Calculated properties

At the rev-vdW-DF2 level, BaTiO$_{3}$ (barium titanate) (Amm2) shows a calculated smallest direct gap of 2.483 eV. As measured, BaTiO3 (tetragonal, P4mm) has a smallest direct gap of 3.05 eV (single crystal, 298 K, from k^2 extrapolation, optical absorption edge).

At the HSE06@PBE level, Rb$_{2}$PdF$_{6}$ (Fm$\bar{3}$m) (ε$_{biax}$ = -2% in the (001) plane) shows a calculated smallest direct gap of 4.442 eV.

According to r2SCAN+D3(BJ), AgBiF$_{4}$ (R$\bar{3}$m) has a calculated smallest direct gap of 2.820 eV.

At the PBE0 level, ordered CdS$_{0.5}$Se$_{0.5}$ (Cm) (+1% biaxial strain parallel to (100), zero out-of-plane strain) shows a calculated smallest direct gap of 2.296 eV.

According to GW (G₀W₀@PBEsol), cubic potassium niobate has a calculated smallest direct gap of 3.297 eV.

At the GGA-PBEsol level, Sc3InN4 (Cmmm) (-1.2% biaxial strain in the (001) plane) shows a calculated smallest direct gap of 0.630 eV.

At the GGA-PBEsol level, a nanosheet of Re2Se3S (-0.75% biaxial strain in its plane) shows a calculated smallest direct gap of 1.411 eV.

According to GGA-PBE, NaLi$_{3}$C$_{2}$O$_{6}$ (C2/m) has a calculated smallest direct gap of 3.989 eV.

At the HSE06@PBE level, SrHfO$_{3}$ (strontium hafnate) (Imma) ([100] axis strained uniaxially by -0.5%) shows a calculated smallest direct gap of 5.942 eV. In experiments on SrHfO3 (Pnma), the band gap is 6.1 eV (film, spectroscopic ellipsometry).

At the HSE06@PBE level, alpha-germanium selenide (ε$_{biax}$ = -0.8% in the (100) plane) shows a calculated smallest direct gap of 1.283 eV. Experiment gives unstrained GeSe (Pnma) a smallest direct gap of 1.15 eV (single crystal, room-temperature absorption).

According to GGA-PBE, HfNF (F$\bar{4}$3m) has a calculated smallest direct gap of 4.127 eV.

According to HSE06, NaCuSe (P4/nmm) has a calculated smallest direct gap of 1.256 eV.

At the PBE0@PBE level, WMo3S6Se2 (Pm) (+0.5% uniaxial strain along [010]) shows a calculated smallest direct gap of 2.581 eV.

According to PBE0, AlB$_{3}$N$_{4}$ (P$\bar{6}$m2) has a calculated smallest direct gap of 4.509 eV.

According to HSE06@PBE, ordered In$_{0.75}$Ga$_{0.25}$Se (Pm) (-3.6% strain along [100], no Poisson relaxation) has a calculated smallest direct gap of 1.240 eV.

At the HSE06@PBE level, zinc-blende InP (F-43m) shows a calculated smallest direct gap of 1.255 eV. Measurements on InP (F-43m) find a band gap of 1.3 eV (300 K).

According to GGA-PBE, geikielite (magnesium titanate) (R$\bar{3}$) has a calculated smallest direct gap of 3.578 eV. In the lab, MgTiO3 (R-3) shows a band gap of 3.7 eV (298 K).

At the HSE06@PBE level, ordered MoSe$_{0.5}$S$_{1.5}$ (P3m1) (ε$_{biax}$ = +0.8% in the (0001) plane) shows a calculated smallest direct gap of 1.642 eV.

According to GW (G₀W₀@PBEsol), CuPt-ordered Ga$_{0.5}$Al$_{0.5}$As (pressure: 1 GPa) has a calculated smallest direct gap of 1.550 eV.

According to PBEsol+D3(BJ), Ga$_{2}$BP$_{3}$ (Imm2) has a calculated smallest direct gap of 1.069 eV.

At the HSE06@PBE level, InB$_{3}$N$_{3}$P (Pmm2) (remark: doubtful: the step to a band edge, which was taken from another method's bands, may not hold here) shows a calculated smallest direct gap of 1.531 eV.

At the r²SCAN level, Ca2In2O5 (Ima2) (-0.5% biaxial strain in the (001) plane) shows a calculated smallest direct gap of 1.461 eV.

According to GW (G₀W₀@PBE), HfSnS$_{2}$Se$_{2}$ (P3m1) (ε$_{biax}$ = +2% in the (0001) plane) has a calculated smallest direct gap of 1.437 eV.

According to HSE06, ordered ZnSe$_{0.5}$S$_{0.5}$ (P3m1) ([11$\bar{2}$0] axis strained uniaxially by -2%) has a calculated smallest direct gap of 2.617 eV.

According to HSE06@PBE, BiSbO4 (P21/c) has a calculated smallest direct gap of 2.644 eV.

According to optB88-vdW, Na$_{2}$YAuCl$_{6}$ (Fm$\bar{3}$m) (pressure: 6 GPa) has a calculated smallest direct gap of 2.282 eV.

According to PBE0, ordered AlP$_{0.25}$As$_{0.75}$ (R3m) (ε$_{biax}$ = +1.5% in the (0001) plane) (remark: doubtful: the k-mesh, or the interpolation on it, may be too coarse) has a calculated smallest direct gap of 3.204 eV.

According to HSEsol, a two-dimensional (2D) nanosheet of MoSSe has a calculated smallest direct gap of 2.087 eV.

At the SCAN level, InGa3Al2N6 (P3m1) shows a calculated smallest direct gap of 1.341 eV.

According to GW (G₀W₀@PBE), CaF$_{2}$ (calcium fluoride) (Fm$\bar{3}$m) has a calculated smallest direct gap of 10.71 eV. Experiment gives it a smallest direct gap of 12.1 eV (far-UV reflectance).

According to GGA-PBEsol, Pb2SSe (P4/nmm) has a calculated smallest direct gap of 0.161 eV. In the lab, PbS0.5Se0.5 (alloy, Fm-3m) shows a band gap of 0.33 eV (300 K).

At the HSEsol level, TiSiO$_{4}$ (titanium orthosilicate) (P$\bar{6}$m2) ([1$\bar{1}$00] axis strained uniaxially by +1%) shows a calculated smallest direct gap of 5.788 eV.